First-principles data

When GaZnLa [No. 194] is calculated with GGA-PBEsol, the magnetic moment is 0.00 μB per atom.
When SnZnF6 [No. 201] is calculated with r²SCAN, the theoretical band gap is 4.59 eV.
We ran VASP (PBEsol) on GaAs with 10% GaP, doped with 10^18.1 cm⁻³ Mg, grown at 1000 °C with anion share 0 and 10^−2 bar of hydrogen, annealed at 500 °C and found that its log10 of the holes per cm³ is 18.13 and its supersaturation is -0.426 eV.
When ZnNi4B4 [No. 59] is calculated with r²SCAN, the density is 7.39 g/cm³, the cohesive energy is 5.19 eV/atom and the states at Fermi level is 0.264 per eV per atom.
When KCuTe [P4/nmm] is calculated with r2SCAN+rVV10, the density is 4.82 g/cm³ and the cohesive energy is 3.14 eV/atom.
When the (001) facet of TiZrAs [No. 139] is calculated with r²SCAN, the barrier to splitting gaseous H2 in r2SCAN is 0.00 eV, the barrier to splitting adsorbed H2 in r2SCAN is 0.13 eV, the transition-state energy for splitting H2 in r2SCAN is -0.13 eV, the adsorption energy of whole H2 in r2SCAN is -0.26 eV and the energy of H2's fragments side by side in r2SCAN is -1.13 eV.
When HfO2: monoclinic HfO2 with 1 C and 2 N added, and 2 O removed, structure fa5ecd is calculated with our DFT code (PBEsol), the energy from the start is -2.52 eV.
We ran r²SCAN on BC2N [No. 160] and found that its magnetic moment is 0.00 μB per atom.
When HfTe3 [No. 11] is calculated with r2SCAN+rVV10, the formation energy is -0.73 eV per atom.
We ran r²SCAN on NbAlSr2O6 [No. 166] and found that its density is 5.45 g/cm³, its energy above competing phases is 33 meV/atom and its cohesive energy is 6.33 eV/atom.
We ran r²SCAN on ReAl [P4/nmm] and found that its volume is 14.1 Å³ per atom.
We ran r²SCAN on the (110) facet of Pt3Si [No. 140] and found that its work function is 5.18 eV.
When (Zn, Te)-codoped GaSb (10^20.7 and 10^19.7 cm⁻³, respectively) grown at 700 °C and an anion share of 0.78 is calculated with our DFT code (r2SCAN), the acceptor level is 0.0106 eV and the log10 of the solubility per cm³ is 20.84.
We ran r²SCAN on Mg3ZnGaTaO8 [R3m] and found that its density is 5.67 g/cm³, its energy above competing phases is 42 meV/atom and its cohesive energy is 5.53 eV/atom.
We ran r²SCAN on MgBaGe [No. 129] and found that its volume is 28.8 Å³ per atom. In experiments on MgBaGe (P4/nmm), the volume is 28.42 Å³/atom (diffraction).
When Nd2O5C [No. 63] is calculated with a learned potential, on slabs that it relaxed and DFT didn't, the mean surface energy of the equilibrium shape, from slabs that a learned potential relaxed and DFT didn't is 0.87 J/m², the share of the equilibrium shape on its main form of face, from slabs that a learned potential relaxed and DFT didn't is 57 %, the flatness of the equilibrium shape, from slabs that a learned potential relaxed and DFT didn't is 1.3, the elongation of the equilibrium shape, from slabs that a learned potential relaxed and DFT didn't is 1.27 and the sphericity of the equilibrium shape, from slabs that a learned potential relaxed and DFT didn't is 0.86.
When TaW (B2) for W richness = 0 is calculated with GGA-PBE, the mean surface energy is 2.49 J/m², the spread of the work function is 444 meV and the mean surface stress is 1.60 N/m.
When NaSiBO4 [No. 82] is calculated with GGA-PBEsol, the volume is 10.8 Å³ per atom. As measured, NaSiBO4 (P63) has a volume of 10.25 Å³/atom (diffraction).
When Ga2Th [No. 141] is calculated with r2SCAN+rVV10, the formation energy is -0.75 eV per atom. When it is measured, the formation enthalpy is -165.3 kJ/mol (298.15 K, high-temperature gallium solution calorimetry).
When the (111) facet of B2 NaF is calculated with r²SCAN, the surface energy is 0.49 J/m².
We ran r2SCAN+rVV10 on TaNa3I2F6 [No. 2] and found that its theoretical band gap is 3.08 eV.
We ran RPBE on the (01-1) facet of Ir2RhTe6 [No. 2] and found that its adsorption energy of O by RPBE is 1.79 eV, its adsorption energy of OH by RPBE is 0.93 eV and its adsorption energy of O less that of OH by RPBE is 0.86 eV.
We ran r²SCAN on the (112) facet of PtLaSi [No. 109] and found that its adsorption energy of N by the try's functional is -1.58 eV.
When GaAcGe [No. 191] is calculated with r²SCAN, the density is 7.91 g/cm³, the cohesive energy is 4.16 eV/atom and the states at Fermi level is 0.234 per eV per atom.
When AlCuTe2 [No. 26] is calculated with r2SCAN+D4, the theoretical band gap is 1.26 eV. As measured, AlCuTe2 (I-42d) has a band gap of 2.06 eV.
We ran r²SCAN on Ni7Y3B2 [No. 166] and found that its theoretical band gap is 0.00 eV.
We ran r²SCAN on Ir3ZnB2 [P42/mmc] and found that its magnetic moment is 0.00 μB per atom.
We ran GGA-PBE on ScBaSi [No. 129] (spin-paired calculation) and found that its formation energy is -0.49 eV per atom.
We ran HSE on spinel ZnLi2Cl4 and found that its theoretical least direct gap is 5.82 eV.
When the (10-10) facet of Ta6CN2 [No. 162] is calculated with r²SCAN, the work function is 3.91 eV.
We ran vdW-DF-cx on SrGeCl4 [No. 4] and found that its volume is 24.8 Å³ per atom.
We ran r²SCAN on the (10-12) facet of Au4BaCs [No. 191] and found that its work function is 3.04 eV.